formula & symmetry & system & theory & remark & result & experiment \\
\hline
SnSiO4 & Cmmm & - & DFT (PBEsol) & - & computed band gap 2.15 eV & - \\
VNbC₂ & P6̄m2 & (0001) plane strained biaxially by -2% & DFT (PBEsol) & - & lowest optical phonon at the zone centre (negative if imaginary) 203.4 cm⁻¹ & - \\
BaPb₃S₂Se₂ & R3̄m & fixed SrPb₃S₂Se₂ cell & DFT (PBEsol) & - & mean distance to the nearest neighbour 2.990 Å; mean distance from the Ba site to its 6 nearest neighbours 3.156 Å & - \\
K2NiF4-type Sr₂MoO₄ & - & - & DFT (PBEsol) & - & volume 13.8 Å³/atom & - \\
In4P3As & Amm2 & +4.5% shear strain between [100] and [001] & r2SCAN0 & - & computed band gap 1.61 eV & - \\
Au₂Cu₂In₃Sn & Pmm2 & (010) plane strained biaxially by -1% & DFT (PBE) & - & volume 20.4 Å³/atom & - \\
gamma-MoC & P6̄m2 & - & DFT-LDA & - & density of states within about 0.2 eV of the Fermi level 0.208 states/eV per atom; mean Fermi velocity 5.755 10⁵ m/s & - \\
Mg2GeZnO4 & P4mm & - & MACE-MPA-0 (machine-learned potential) & - & lowest optical phonon at the zone centre (negative if imaginary) -220.3 cm⁻¹ & - \\
Lu₄CoGa₆Al₆ & Im3̄m & - & DFT (PBE) & - & largest spin moment on one atom 0.000 μB & - \\
HfZrCl₈ & P2 & (100) plane strained biaxially by -1% & PBE+D3(BJ) & - & lattice constant a 6.200 Å; lattice constant b 7.298 Å; lattice constant c 6.243 Å; density 3.419 g/cm³; mean distance to the nearest neighbour 2.388 Å; shortest distance from Cl to its first shell of neighbours 2.319 Å & - \\
La₂Ag₄LiMg & P4/mmm & - & DFT (PBE) & - & energy of formation -0.24 eV/atom & - \\
LaIrPb3 & I4mm & - & DFT (PBE) & - & density of states within about 0.2 eV of the Fermi level 0.397 states/eV per atom; Drude plasma energy (mean over directions) 2.630 eV; Drude plasma energy (in the basal plane) 2.598 eV; Drude plasma energy (along c) 2.693 eV; resistivity times mean free path, ρλ (mean over directions) 32.71 10⁻¹⁶ Ω m²; resistivity times mean free path, ρλ (in the basal plane) 34.12 10⁻¹⁶ Ω m² & - \\
zincblende CuBr & - & (001) plane strained biaxially by +1% & DFT (PBEsol) & - & lowest optical phonon at the zone centre (negative if imaginary) 139.6 cm⁻¹ & - \\
ZrTiO₄ & C2/m & +0.8% axial strain in the [010] direction & DFT (PBEsol) & - & hole mass (harmonic mean over directions) 2.658 m_e; energy relative to the unstrained cell 0.480 meV/atom; uniaxial stress, positive in tension 1.662 GPa & - \\
InAl2P2Sb & P3m1 & - & DFT (PBE) & - & energy of formation -0.32 eV/atom & - \\
Be₁₂Mn & I4/mmm & - & DFT (PBEsol) & - & density of states within about 0.4 eV of the Fermi level 0.194 states/eV per atom; spin polarisation near the Fermi level -19.31 %; largest spin moment on one atom 1.586 μB & - \\
PtSe₂ & - & 2D sheet, fixed HfSe₂ cell & DFT (PBEsol) & doubtful & hole mass (harmonic mean over directions) 0.795 m_e & - \\
TaSi2 & P6/mmm & - & DFT (PBE) & doubtful: it includes the strain energy of another functional's geometry & energy relative to the Fddd structure 462.1 meV/atom & - \\
Y₃In₅N₈ & Cmm2 & (001) plane strained biaxially by +1.2% & DFT-LDA & - & volume 13.1 Å³/atom & - \\
CdInGe & F4̄3m & - & DFT-LDA & - & energy of formation 0.15 eV/atom & - \\
ZnGeN₂ & R3m & (0001) plane strained biaxially by -1.6% & DFT (PBEsol) & - & volume 11.3 Å³/atom & unstrained ZnGeN2 (Pna21): volume 11.40 Å³/atom (diffraction) \\
InAlP₂ & P4̄m2 & (001) plane strained biaxially by -1% & GW (G0W0@PBE) & - & computed smallest direct gap 2.318 eV & In0.5Al0.5P (zincblende random alloy, F-43m): smallest direct gap 2.6 eV (film, low-temperature optical absorption) \\
KSrCO₃F & P6̄m2 & - & DFT (PBE) & - & computed smallest direct gap 4.135 eV & optical gap 6.36 eV (single crystal, UV transmission cut-off wavelength) \\
K₄CuAgP₂ & C2/m & (100) plane strained biaxially by +1% & SevenNet-l3i5 (machine-learned potential) & - & volume 28.2 Å³/atom & - \\
Sc₃AlN₄ & P4̄3m & -1.5% axial strain in the [110] direction & DFT (PBEsol) & without LO-TO splitting & top optical phonon 635 cm-1 & - \\
rock-salt ZrN & Fm-3m & - & DFT (PBEsol) & without LO-TO splitting & top optical phonon 494 cm-1 & - \\
Sc3AlO6 & Cm & - & DFT (PBE) & - & energy of formation -3.30 eV/atom & - \\
GaP & - & - & DFT (PBEsol) & - & computed band gap 1.46 eV & band gap 2.26 eV (cubic, 300 K) \\
CaCd₅O₆ & P6̄2m & - & MACE-MPA-0 (machine-learned potential) & - & volume 16.2 Å³/atom & - \\
NaLiZnO2 & I4mm & at 7.5 GPa & DFT (PBEsol) & - & volume 11.3 Å³/atom & - \\
Bi₄Se₃Te₃ & Cm & - & PBE+D3(BJ) & - & energy of formation -0.24 eV/atom & - \\
Mg₂SSe & P4̄m2 & -0.8% axial strain in the [001] direction & SevenNet-l3i5 (machine-learned potential) & - & energy relative to the unstrained cell 0.139 meV/atom; uniaxial stress, positive in tension -0.221 GPa & - \\